{"formula": "tetragonal LaPd2Ge2", "sg": "I4/mmm", "xc": "DFT (r2SCAN)", "density [g/cc]": 8.48, "decomposition energy (negative if stable) [meV/atom]": -26, "atomisation energy per atom [eV per atom]": 4.86, "Fermi-level density of states [per eV per atom]": 0.52}
{"formula": "tetragonal Sc6Co5", "sg": "I4/mmm", "xc": "DFT (PBEsol)", "density [g/cc]": 5.48, "decomposition energy (negative if stable) [meV/atom]": 10, "Fermi-level density of states [per eV per atom]": 0.53}
{"formula": "cubic Bi3In5O12", "sg": "Ia-3d", "xc": "hybrid DFT (HSE06)", "calculated energy gap [eV]": 3.63}
{"formula": "In3AlP4", "sg": "I-42m", "xc": "hybrid DFT (HSE06)", "net magnetic moment μ [μB per atom]": 0.00}
{"formula": "Cs2Pd3S4", "sg": "Fmmm", "xc": "hybrid DFT (HSE06)", "calculated E_g^dir [eV]": 2.48}
{"formula": "orthorhombic LaCu4Al6", "sg": "Pbam", "xc": "DFT (r2SCAN)", "density [g/cc]": 5.14, "decomposition energy (negative if stable) [meV/atom]": 126, "atomisation energy per atom [eV per atom]": 3.99, "Fermi-level density of states [per eV per atom]": 0.24}
{"formula": "tetragonal ZnIn2SnSb4", "sg": "I-42m", "case": "P replacing Sn (P_Sn)", "xc": "a hydrogen-like model (on r2SCAN's band mass)", "remark": "a hydrogen-like estimate", "donor ionisation energy E_C − E_D calculated with HSE06 [eV]": 0.00, "deepest defect level from the nearest band edge (HSE06) [eV]": 0.00}
{"formula": "rhombohedral SrSn3Se4", "sg": "R-3m", "xc": "r2SCAN+rVV10", "volume [Å^3/atom]": 28.1}
{"formula": "tetragonal Rh3CuAl2", "sg": "P4/mmm", "xc": "DFT (r2SCAN)", "volume [Å^3/atom]": 13.0}
{"formula": "orthorhombic AgZnInTe3", "sg": "C222_1", "xc": "hybrid DFT (HSE06)", "calculated E_g^dir [eV]": 1.21, "calculated E_gap with SO coupling [eV]": 0.96}
{"formula": "CdCN2", "sg": "R-3m", "xc": "HSE06+D3", "volume [Å^3/atom]": 13.0, "observed": "volume = 13.10 Å³/atom (diffraction)"}
{"formula": "tetragonal MgBeSi2P4", "sg": "I-42m", "case": "elements: metals", "xc": "r2SCAN+rVV10", "formation energy of the most stable exchange antisite pair [eV]": 0.31}
{"formula": "SnV4O12", "sg": "C2/c", "xc": "DFT (PBEsol)", "density [g/cc]": 4.17, "decomposition energy (negative if stable) [meV/atom]": 36}
{"formula": "AuCu3-type NdPt3", "xc": "DFT (LDA)", "remark": "4f moments left out", "net magnetic moment μ [μB per atom]": 0.00}
{"formula": "hexagonal Pd7B3", "sg": "P6_3mc", "case": "(21-30) surface plane", "xc": "DFT (r2SCAN)", "adsorption energy of intact H2O (r²SCAN) [eV]": -0.55}
{"formula": "CaIrIn2", "sg": "Cmcm", "case": "neutral In vacancy, In-rich", "xc": "DFT (r2SCAN)", "formation energy [eV]": 2.21}